Calculated properties

When TiS (R-3m) is measured, the volume is 14.86 Å³/atom (diffraction). PET-OMat-S (machine-learned potential) predicts that titanium monosulfide (TiS) [P-6m2, No. 187] has a volume of 14.9 Å³/atom.

r2SCAN gives Br5ClCs2Ru [I4mm, No. 107] a volume of 34.4 Å³/atom.

MACE-MPA-0 (machine-learned potential) predicts that Ge3SSnTe3 [Pm, No. 6] has a volume of 28.1 Å³/atom.

r2SCAN gives AlB8Sc3 [P6/mmm, No. 191] a volume of 9.6 Å³/atom.

PBEsol gives AcHNaSb [P-6m2, No. 187] a volume of 22.8 Å³/atom.

HSE06 gives AgAl6CuNi4 [C2/m, No. 12] a volume of 12.7 Å³/atom.

SG4 gives CdYAl4 [Immm] a volume of 19.4 Å³/atom.

r2SCAN predicts that Al2GeO6Zr [P-3m1, No. 164] has a volume of 11.3 Å³/atom.

In the lab, BiCa3N (Pm-3m) shows a volume of 23.36 Å³/atom (diffraction). PBEsol predicts that cubic antiperovskite BiCa3N has a volume of 22.8 Å³/atom.

AM05 predicts that Pd4Se [P-421c, No. 114] (uniaxial [001] strain of +2.4%) has a volume of 15.4 Å³/atom.

HSE06+D3(BJ) gives Cl4SSe3Y4 [Fmm2, No. 42] a volume of 27.0 Å³/atom.

HSE06 predicts that O9Sc4Sr3 [R-3m, No. 166] has a volume of 13.7 Å³/atom.